Calculated properties

compound & symmetry & case & observed & functional & remark & result \\
\hline
HfSn₃O₈ & No. 12 & - & - & PBE & - & computed smallest direct gap 1.677 eV \\
SnHg₂Se₂Te & No. 139 & - & - & r2SCAN & - & computed band gap 0.00 eV \\
AlCuCo & No. 216 & - & - & LAK & - & density of states within about 0.2 eV of the Fermi level 0.852 states/eV per atom; mean Fermi velocity 3.067 10⁵ m/s \\
GaMg₆LiO₈ & No. 123 & under uniaxial strain of +2% in the [110] direction & - & MS2 & - & computed band gap 2.65 eV \\
rutile niobium dioxide & - & - & - & PBE & - & density of states within about 0.2 eV of the Fermi level 0.509 states/eV per atom \\
tantalum diselenide (TaSe₂) & - & two-dimensional structure, uniaxial strain of -1.5% parallel to the shortest primitive vector & - & PBEsol & - & mean distance to the nearest neighbour 2.577 Å; height between the outermost atoms 3.348 Å; shortest distance from Se to its first shell of neighbours 2.577 Å; longest distance from Se to its first shell of neighbours 2.590 Å; transverse strain in the plane 0.498 % \\
BiP₃Se₂Te₄ & No. 44 & - & - & r2SCAN & - & density of states within about 0.2 eV of the Fermi level 0.510 states/eV per atom \\
lithium tetrachlorogallate (LiGaCl₄) & No. 12 & under uniaxial strain of +3% in the [010] direction & - & HSE06@PBE & - & computed band gap 4.42 eV \\
TiTa3O8 & P2/m & - & - & r2SCAN & doubtful: it includes the strain energy of another functional's geometry & formation energy -2.96 eV/atom \\
Ga₃In₂P₂As₃ & No. 44 & - & - & PBEsol & - & computed smallest direct gap 0.269 eV \\
GeCrTe₃ & - & two-dimensional structure, in-plane εxx = εyy = +3.2% & - & PBE & - & ionization potential 5.35 eV \\
NbMoRu6 & P4/mmm & +2% biaxial strain in the (001) plane & - & r2SCAN & - & lattice constant a 3.930 Å; lattice constant c 7.543 Å; density 11.34 g/cm³; mean distance to the nearest neighbour 2.708 Å; shortest distance from Ru to its first shell of neighbours 2.692 Å; longest distance from Ru to its first shell of neighbours 2.779 Å \\
NiCu8Pt3 & I-4m2 & - & - & PBEsol & - & formation energy -0.09 eV/atom \\
Heusler SnFeRu₂ & - & ε_biax = +2.4% in the (001) plane, all other strains zero & - & PBEsol & - & mean distance to the nearest neighbour 2.705 Å; shortest distance from Ru to its first shell of neighbours 2.705 Å; longest distance from Ru to its first shell of neighbours 2.705 Å \\
zirconium(IV) sulfide (ZrS₂) & No. 14 & +1.6% biaxial strain parallel to (010) & unstrained ZrS2 (phase not stated): density = 3.87 g/cm³ (hexagonal) & PBEsol & - & lattice constant a 6.130 Å; lattice constant b 6.260 Å; lattice constant c 6.394 Å; density 4.260 g/cm³; mean distance to the nearest neighbour 2.513 Å; shortest distance from S to its first shell of neighbours 2.456 Å \\
Ga₂InScO₆ & No. 146 & under uniaxial strain of -1.2% in the [11̄00] direction & - & PBEsol & - & energy relative to the unstrained cell 1.151 meV/atom; uniaxial stress, positive in tension -2.645 GPa \\
NaMgAs & P4/nmm & -2.25% biaxial strain in the (001) plane & - & WC & - & energy relative to the unstrained cell 5.809 meV/atom; mean in-plane stress, positive in tension -1.876 GPa \\
MoNbS₃Se & No. 156 & +2.4% biaxial strain parallel to (101̄0) & - & rev-vdW-DF2 & - & density of states within about 0.2 eV of the Fermi level 0.471 states/eV per atom; energy relative to the unstrained cell 6.853 meV/atom; mean in-plane stress, positive in tension 2.439 GPa \\
AlGa₂InS₆ & No. 8 & - & - & PBE0@PBE & - & computed smallest direct gap 3.008 eV \\
cubic perovskite lead metastannate & - & P = 4 GPa & PbSnO3 (Fd-3m) at ambient pressure: band gap = 2.8 eV (powder, UV-vis diffuse reflectance) & PBE0 & - & computed smallest direct gap 4.846 eV \\
LuLaGeI₂ & - & two-dimensional structure, in-plane εxx = εyy = +2.4% & - & HSE06@PBE & doubtful & electron affinity 3.94 eV \\
GeTi2SnO6 & P4/mmm & - & - & HSE06 & - & computed smallest direct gap 2.446 eV \\
manganese(II) telluride (MnTe) & No. 194 & P = 16 GPa & MnTe (NiAs type, P63/mmc) at ambient pressure: optical gap = 1.3 eV (bulk, p-d transition) & HSEsol & doubtful & computed band gap 0.00 eV \\
AlInN₂ & No. 166 & lattice fixed to that of ScAlN₂ & Al0.5In0.5N (alloy, wurtzite, P63mc): optical gap = 2.56 eV (film, sputtered on sapphire, degenerate n-type 10^20-10^21 cm-3, Burstein-Moss shifted) & r2SCAN & - & computed smallest direct gap 3.349 eV \\